Computed values

trigonal ZnMgO2 (P3m1), uniaxial ε_[0001] = +3%, ε_⊥ = 0; HSE06@PBE; computed band gap: 3.45 eV [lab value: ZnMgO2 (alloy, P63mc): band gap = 4.5 eV (film)]